Computed values

InGa₅Sb₄As₂ [P1] by r2SCAN+SOC (remark: doubtful: it includes the strain energy of another functional's geometry) -> formation energy per atom -0.28 eV/atom
SnCuGe [F-43m] by AM05 -> minimum optical phonon frequency ω_min at the Γ point (imaginary modes negative) 122.5 cm^-1
YAgSSe [P21] by DFT (PBEsol) -> calculated direct band gap 0.988 eV
potassium gold selenide (KAuSe) [Cmcm] by MACE-MPA-0 (machine-learned potential) -> V/N 32.4 Å3/atom; vs experiment: volume 29.27 Å³/atom (diffraction)
RbIBr₂ [P6₃/mmc] by SevenNet-l3i5 (machine-learned potential) -> elastic constant C11 6.21 GPa, elastic constant C12 4.01 GPa, elastic constant C13 5.82 GPa, elastic constant C33 12.88 GPa, elastic constant C44 0.22 GPa
intermetallic Zr₆RhNi [Pm3̄] by MACE-MPA-0 (machine-learned potential) (remark: without LO-TO splitting) -> top zone-centre optical mode 164 cm^-1
titanium platinum germanide (TiPtGe) [P6₃/mmc] by DFT-LDA -> V/N 14.9 Å3/atom
Zr₂PbGeS₆Se₂ [Cm], -0.5% (100) biaxial strain by PET-MAD-S 1.6+D3(BJ) (machine-learned potential) -> V/N 23.8 Å3/atom
scandium indium lead bromide (ScInPbBr₆) [P312] by DFT (PBEsol) -> elastic constant C13 11.61 GPa, elastic constant C33 14.58 GPa, elastic constant C44 6.72 GPa, Hill-averaged Poisson ratio 0.363, longitudinal acoustic velocity (polycrystalline average) 2.249 km s⁻¹, transverse sound velocity v_t of the polycrystalline aggregate 1.044 km s⁻¹
ordered Ba₂CuSb₁.₅P₀.₅ [Cm] by r2SCAN meta-GGA -> minimum optical phonon frequency ω_min at the Γ point (imaginary modes negative) 55.01 cm^-1
vanadium silicide (V₃Si₂) [P4/mbm] by DFT-LDA -> formation energy per atom -0.53 eV/atom
intermetallic ScRhCu₄ [F4̄3m] by DFT (PBEsol) -> bulk modulus 163 GPa
yttrium gallium nitride (YGa₄N₅) [I4/m], in the ScGa₄N₅ lattice by r2SCAN meta-GGA (remark: without LO-TO splitting) -> top zone-centre optical mode 732 cm^-1
L12 Pd₃Sn [Pm3̄m], under biaxial strain of +1.5% in the (111) plane, other dimensions fixed by PET-OMAD-S (machine-learned potential) -> minimum optical phonon frequency ω_min at the Γ point (imaginary modes negative) 97.92 cm^-1
Y6Ge3Se2S [C2/m], +1.5% biaxial strain in the (001) plane, other dimensions held by SevenNet-l3i5 (machine-learned potential) -> minimum optical phonon frequency ω_min at the Γ point (imaginary modes negative) 72.60 cm^-1
ordered Na₀.₇₅Li₀.₂₅Cl₀.₇₅Br₀.₂₅ [P4/mmm] by r2SCAN meta-GGA -> ⟨ε_∞⟩ 2.568, n_avg (long-wavelength limit, mean over directions) 1.603, n_e − n_o 0.001